Computed values

| compound | symmetry | system | method | remark | result | measured |
|---|---|---|---|---|---|---|
| Al2VS4 | P-3m1 | - | HSE06 | - | calculated energy gap 1.88 eV | - |
| Cu2BeSnS4 | I-42m | - | r²SCAN+rVV10 | - | K$_{0}$ 86 GPa | - |
| tetragonal ScNbO$_{4}$ (scandium niobate) | I4$_{1}$/a | - | HSE06 | - | calculated energy gap 4.95 eV | ScNbO4 (monoclinic wolframite-type, P2/c): band gap 4.8 eV (powder, UV-vis diffuse reflectance) |
| anti-Ruddlesden-Popper Ba$_{4}$Sb$_{2}$O | I4/mmm | - | r²SCAN | - | K$_{0}$ 38 GPa | - |
| orthorhombic BaCdS$_{2}$ | Pnma | spin-unpolarized | r²SCAN+rVV10 | - | mass per unit volume 4.95 g cm⁻³; atomization energy per atom 4.06 eV/atom | - |
| hexagonal HfTi$_{3}$ | P6$_{3}$/mmc | - | r²SCAN | - | volume per atom 18.6 Å³/atom | - |
| β-antimony(III) oxide | - | - | r²SCAN | - | volume per atom 17.1 Å³/atom | volume 16.50 Å³/atom (diffraction) |
| Rb2SbF5 | Cmcm | - | r²SCAN | - | shear modulus 13 GPa; E-modulus 34 GPa | - |
| orthorhombic Fe$_{3}$Al$_{2}$Si$_{4}$ | Cmcm | (011) surface, spin-unpolarized | r²SCAN | - | surface energy σ 2.02 J/m² | - |
| orthorhombic La$_{2}$IrO$_{6}$ | P2$_{1}$2$_{1}$2$_{1}$ | - | r²SCAN | - | E$_{form}$ -2.46 eV/atom | - |
| rhombohedral InSbSe$_{2}$ | R-3m | (01-15) surface | r²SCAN+rVV10 | perhaps lowered by a distortion | surface energy σ 0.34 J/m² | - |
| Ca2FeH6 | Fm-3m | - | HSE06 | - | calculated energy gap 3.91 eV | - |